Calculated properties

When P incorporated on the O sublattice (P_O) (2-fold site) in wolframite-type InVO4 (P2/c) (12.5% P) is calculated with HISS (remark: doubtful), the calculated widest gap near the Fermi level is 2.012 eV.
When orthorhombic Y2IrCoZn (Imm2) is calculated with r2SCAN, the lattice constant a is 4.147 Å, the lattice constant b is 8.269 Å, the lattice constant c is 5.582 Å, the density is 8.578 g/cm³, the mean distance to the nearest neighbour is 2.592 Å and the mean distance from Co to its 10 nearest neighbours is 2.829 Å.
When the (100) face of orthorhombic LiRuO3 (Pnma) (10.3 Å film) is calculated with PBEsol, the density of states within about 0.2 eV of the Fermi level is 0.618 states/eV per atom.
We ran LDA on tetragonal Cs2NbCl4I2 (I4/mmm) and found that its density of states within about 0.4 eV of the Fermi level is 0.810 states/eV per atom.
We ran r2SCAN on a neutral Ga vacancy (VGa) (site 3 of 3) in orthorhombic Sc4PdGa3 (Pmm2) (32-atom cell, from the pure elements) and found that its formation energy is 2.14 eV.
We ran HSE06 on a neutral Ba vacancy (VBa) (site 2 of 2) in monoclinic Ba2In2O5 (C2/c) (36-atom cell) and found that its calculated widest gap near the Fermi level is 1.418 eV, its calculated gap between filled and empty levels is 0.000 eV, its net spin moment of the cell is 2 μB and its largest spin moment on one atom is 0.746 μB. Experiment gives Ba2In2O5 (Ima2) an optical gap of 2.94 eV (at an unstated temperature, by diffuse reflectance spectroscopy, on a polycrystal).
We ran r2SCAN on the (010) face of monoclinic Ag2CdSiS3Se (Cm) (11.7 Å film) and found that its surface energy is 0.43 J/m2.
When the (110) face of cubic NbCoCuIn (F-43m) (10.8 Å film) is calculated with HISS+SOC (remark: doubtful: it includes the strain energy of another functional's geometry), the surface energy is 1.95 J/m2.
When the (11-20) face of rhombohedral ZrTa2WC4 (R3m) (6.3 Å film) is calculated with PBEsol, the calculated band gap is 0.00 eV.
When the (010) face of orthorhombic SiSn (Pnnm) (12.7 Å film, hydrogen-capped) is calculated with mBEEF (remark: doubtful: it includes the strain energy of another functional's geometry), the surface energy relative to the bulk and H2 molecules is 0.229 J/m².
When Sb incorporated on the Si sublattice (SbSi) in orthorhombic SrSiO3 (Pna21) (1 in 8) is calculated with TM, the net spin moment of the cell is 1 μB and the largest spin moment on one atom is 0.243 μB.
When S incorporated on the Te sublattice (STe) (site 1 of 2) in rhombohedral La8PtAs3Te4 (R-3m) (1 in 8) is calculated with HSE06, the substitution energy is -0.46 eV.
We ran r2SCAN on N incorporated on the O sublattice (NO) (6-fold site) in monoclinic Ca4O3F2 (C2/m) (1 in 9) (remark: doubtful: two programs disagree under PBEsol) and found that its largest spin moment on one atom is 0.807 μB.
When Ge substituting for Ta in Ta2Co (I4/mcm) (1 in 16) is calculated with r²SCAN+rVV10, the substitution energy is 0.53 eV.
When Cu incorporated on the Ti sublattice (CuTi) in TiO2-II (6.25% Cu) is calculated with PBEsol+DMFT, the largest lasting moment of a d shell in the paramagnet is 0.466 μB and the largest instantaneous moment of a d shell is 1.002 μB.
We ran PBEsol on neutral B at an interstitial site (B_i) in tetragonal Sc2TiNi9 (P4/mmm) (48-atom cell) and found that its density of states within about 0.4 eV of the Fermi level is 0.759 states/eV per atom.
When Ca substituting for Ag in L12 Pt3Ag (Pm-3m) (1 in 8) is calculated with HSE06, the substitution energy is -2.30 eV.
When a neutral As interstitial (As_i) in rhombohedral La8As3PS4 (R-3m) (32-atom cell, from the pure elements) is calculated with HSE06 (remark: doubtful: it includes the strain energy of another functional's geometry), the formation energy is 1.27 eV.
We ran PBEsol on AlB2-type WB2 (P6/mmm) and found that its volume is 8.7 Å³/atom. Experiment gives it a volume of 8.03 Å³/atom (diffraction).
We ran HSE06 on N incorporated on the O sublattice (NO) in rhombohedral BaB2PbO6 (R-3) (1 in 24) and found that its lattice constant a is 5.096 Å, its lattice constant c is 18.26 Å, its mean distance from the doped site to its nearest neighbour is 1.452 Å and its change in volume per atom is 0.585 %.
When cubic MnFe4Ge3 (Im-3m) is calculated with r2SCAN, the density of states within about 0.4 eV of the Fermi level is 0.774 states/eV per atom, the spin polarisation near the Fermi level is -48.33 % and the largest spin moment on one atom is 3.062 μB.
When a sheet of Sn2PtSe6 (P-31m) (1 layer) is calculated with HSE06+BSE, the binding energy of the lowest direct exciton is 0.625 eV and the energy of the lowest bright exciton is 1.764 eV.
We ran HSE06 on a neutral C vacancy (VC) (next to 6 Nb) in trigonal Nb5WC2N4 (P3m1) (48-atom cell, from the pure elements) (remark: doubtful: it includes the strain energy of another functional's geometry) and found that its formation energy is 1.92 eV.
When hexagonal LaV6Sn6 (P6/mmm) is calculated with PBEsol, the bulk modulus is 129 GPa.
When orthorhombic Cr3Pt2Au3 (Cmmm) is calculated with HSE06 (remark: not the ground state), the net magnetic moment is 1.63 μB/atom.
We ran LDA (VWN) on the (110) face of tetragonal TiMo8 (I4/mmm) (13.3 Å film) (remark: doubtful) and found that its density of states within about 0.2 eV of the Fermi level is 0.808 states/eV per atom.
We ran r2SCAN on orthorhombic Ge2N2S (Cmc21) and found that its volume is 15.8 Å³/atom.
When Zn4AsP7 (P1) is calculated with r2SCAN, the formation energy is -0.30 eV/atom.
We ran r²SCAN+SOC on the (11-20) face of trigonal La3Bi2S (P-3m1) (6.7 Å film) and found that its work function is 3.19 eV.
We ran PBEsol on W substituting for Ti (site 3 of 3) in Ti3PtSi4 (Pm) (1 in 12) and found that its substitution energy is 1.58 eV.
We ran r2SCAN on the (001) face of monoclinic AgNiO2 (C2/c) (7.4 Å film) (remark: doubtful: the gap is so narrow that the bands may be crossed or inverted) and found that its calculated band gap is 0.11 eV.
We ran r²SCAN+SOC on hexagonal La2Cu3Ga6 (P-62m) (remark: doubtful: it includes the strain energy of another functional's geometry) and found that its formation energy is -0.46 eV/atom.